crystal, symmetry, system, method, remark, result, expt.
hexagonal Ta₅P₆, P6₃/mcm, -, PET-OMat-S (machine-learned potential), -, B0 103 GPa, -
trigonal Ga₄TeSe₃, P3m1, -1% (0001) biaxial strain, PBE+D3(BJ), without LO-TO splitting, highest phonon wavenumber at q = 0 (without LO–TO splitting) 300 cm^-1, -
SnGe, P63mc, -, WC, doubtful, mean density of states in a window of roughly ±0.2 eV centred on EF 0.046 states/eV per atom, -
HfTi2Mo3N6, P3m1, -1.6% biaxial strain in the (0001) plane, PET-OMAD-S (machine-learned potential), -, E(ε) − E(0) 8.242 meV atom⁻¹; average in-plane stress (σxx + σyy)/2 (tensile > 0) -8.630 GPa, -
tetragonal KBiRu₂O₆, P4/mmm, -, MACE-MPA-0 (machine-learned potential), -, B0 160 GPa, -
α-sodium disulfide, -, -, DFT (PBE), -, atomic volume 22.9 Å³ per atom, NaS (R-3m): volume 26.23 Å³/atom (diffraction)
rhombohedral Hf₂Nb₂MoC₅, R3̄m, -, MACE-MPA-0 (machine-learned potential), -, Hill shear modulus 175.6 GPa; Young's modulus E in the Hill approximation 440.9 GPa; c11 510.1 GPa; c12 173.4 GPa; c13 206.3 GPa; c33 518.4 GPa, -
CsCl-type MgAg, -, -, DFT-LDA, -, "mean density of states in a window of roughly ±0.2 eV centred on EF 0.287 states/eV per atom; Drude plasma energy ħω_p averaged over directions 8.411 eV; product of resistivity and electron mean free path, averaged over directions 9.296 10⁻¹⁶ Ω m²", -
orthorhombic AgPt₂ScO₄, Immm, -, DFT (PBE), doubtful: it relaxed to a cell whose proportions differ from the given one's by over 8%, ΔHf -0.99 eV/atom, -
orthorhombic Co₇Ni, Pmm2, -, DFT (PBEsol), -, atomic volume 10.3 Å³ per atom, -
TaMo, Cmmm, "+1.6% biaxial strain in the (001) plane, other dimensions held", r2SCAN meta-GGA, -, mean density of states in a window of roughly ±0.2 eV centred on EF 0.744 states/eV per atom; mean magnitude of the group velocity on the Fermi surface 6.377 10⁵ m/s, -
Li2MnFeO4, P2, -0.5% biaxial strain in the (001) plane, DFT (PBE), -, magnetization M 0.00 μB per atom, -
hexagonal CdAs, P6₃/mmc, -, DFT (PBE), -, atomic volume 23.2 Å³ per atom, -
Ba3ZrPb2O9, P4/mmm, -, DFT (PBEsol), -, atomic volume 15.3 Å³ per atom, -
TaNbP2, Imm2, +2.4% biaxial strain in the (010) plane, DFT (PBE), -, E(ε) − E(0) 17.22 meV atom⁻¹; average in-plane stress (σxx + σyy)/2 (tensile > 0) 7.039 GPa, -
trigonal Si₂CGe, P3m1, -, optB88-vdW, doubtful: it includes the strain energy of another functional's geometry, ΔHf 0.35 eV/atom, -
orthorhombic ThGa, Cmcm, in the ThAl lattice, DFT (PBEsol), -, mean density of states in a window of roughly ±0.2 eV centred on EF 0.938 states/eV per atom; mean magnitude of the group velocity on the Fermi surface 3.586 10⁵ m/s; Hill shear modulus 42.08 GPa; Young's modulus E in the Hill approximation 105.4 GPa; Poisson's ratio (Voigt–Reuss–Hill average) 0.253; vL (polycrystal) 3.621 km/s, -
orthorhombic GeSn₂C₂, Imm2, under 1.5 GPa, rev-vdW-DF2, "doubtful: the average over energy may be far from the value at the Fermi level itself, and can even change the other way", mean density of states in a window of roughly ±0.2 eV centred on EF 0.301 states/eV per atom, -
hexagonal W₃MoSe₈, P6̄m2, +2% strain applied along the [112̄0] axis, rev-vdW-DF2, -, c lattice constant 26.05 Å; crystallographic density Dx 8.498 g/cm3; mean NN distance 2.539 Å; smallest first-neighbour distance of tungsten 2.541 Å; maximum distance from W to its first-shell neighbors 2.556 Å; mean lateral strain ε_lat -0.391 %, -
orthorhombic WMoMnB₂, Cmmm, -, DFT (PBEsol), -, crystallographic density Dx 11.40 g/cm3; mean NN distance 2.128 Å; lattice parameter a 8.114 Å; cell length b 8.129 Å; c lattice constant 3.148 Å; mean distance between the manganese site and the 4 closest atoms 2.310 Å, -
tetragonal BaCaTi₂O₆, P4/mmm, -1% strain applied along the [110] axis, r2SCAN meta-GGA, -, conduction-band effective mass 0.64 m_e, -
rhombohedral Rb₄Au₇Sn₂, R3̄m, +2.25% (112̄0) biaxial strain, PBEsol+SOC, -, mean density of states in a window of roughly ±0.4 eV centred on EF 0.267 states/eV per atom, -
ZrSSe, P3m1, -, DFT-LDA, -, atomic volume 22.4 Å³ per atom, -
WMoTe4, P-6m2, +1.5% biaxial strain in the (0001) plane, GW (G₀W₀@PBE), -, theoretical bandgap energy 0.97 eV, -
SnSi3, Pm, -, DFT (PBEsol), -, mean distance between the tin site and the 4 closest atoms 2.585 Å, -
trigonal LaIn₂N₃, P3̄m1, ordered P3̄m1 structure with 17% unlike-atom pairs, PET-OMAD-S (machine-learned potential), -, total energy with respect to the P3̄m1 configuration with 33% unlike-atom pairs 37.43 meV atom⁻¹, -
trigonal lanthanum yttrium oxide, P3m1, -, LAK, -, theoretical smallest valence-to-conduction band gap at the same k-point 5.024 eV, -
CaGa2P2, R-3m, -, DFT (PBE), -, atomic volume 21.5 Å³ per atom, -
monoclinic SnPbSi₂O₈, Pm, -, DFT (PBEsol), -, conduction-band effective mass 0.29 m_e, -
rhombohedral FeBS₃, R3̄c, -, DFT (PBE), -, crystallographic density Dx 3.881 g/cm3; mean NN distance 1.899 Å; lattice parameter a 5.534 Å; c lattice constant 15.76 Å; average distance from the S site to its first coordination shell 1.803 Å, -
tetragonal Ni₂AuSn, P4/mmm, -, DFT-LDA, -, mean density of states in a window of roughly ±0.2 eV centred on EF 0.537 states/eV per atom; mean magnitude of the group velocity on the Fermi surface 4.113 10⁵ m/s, -
trigonal InGa₄AlP₆, P3m1, -, DFT (PBEsol), -, atomic volume 21.0 Å³ per atom, -